DFT results

[HSE03] KTi2TaO6 in P4mm, at 5 GPa (remark: not the ground state): magnetic moment per atom = 0.2 μB/atom
[DFT (PBE)] cubic FeLaO3 in Pm-3m, no. 221: volume per atom = 12 Å³ per atom [experimental value: FeLaO3 (Pnma): volume = 12.14 Å³/atom (275 K, diffraction)]
[DFT (PBE)] Ga3B2P3Sb2 in R3m, no. 160, pressure: 8 GPa: relative change in volume ΔV/V_0 = -8.480 %
[DFT (PBE)] V3NbO8 in Cmmm, no. 65, shear strain of +1.12% between the [001] and [010] directions: DOS within ~0.4 eV of E_F = 0.436 states/eV per atom, spin polarization near the Fermi level = 84.61 %, highest spin moment of any atom = 1.283 μ_B
[GW (G0W0 from PBE)] GaAlO3 in R-3, no. 148, (0001) in-plane biaxial strain of +3%: calculated direct gap E_g,dir = 5.526 eV [experimental value: GaAlO3 (alloy, R-3c): band gap = 6.45 eV (film, XPS energy-loss onset)]
[GFN1-xTB (tight binding)] ZrWS3Se in P3m1, no. 156, (0001) in-plane biaxial strain of -1.2% (remark: doubtful: it relaxed to a cell whose proportions differ from the given one's by over 8%): elastic strain energy = 3.297 meV per atom, average of the two in-plane principal stresses (tension taken as positive) = -2.360 GPa
[PET-OMAD-S (machine-learned potential)] Sr2ScNbO6 in P4/mmm: lowest ω_opt(Γ) (< 0 if imaginary) = -101.3 1/cm
[AM05] BiNaO2 in C2/c, no. 15: volume per atom = 15 Å³ per atom [experimental value: volume = 15.60 Å³/atom (diffraction)]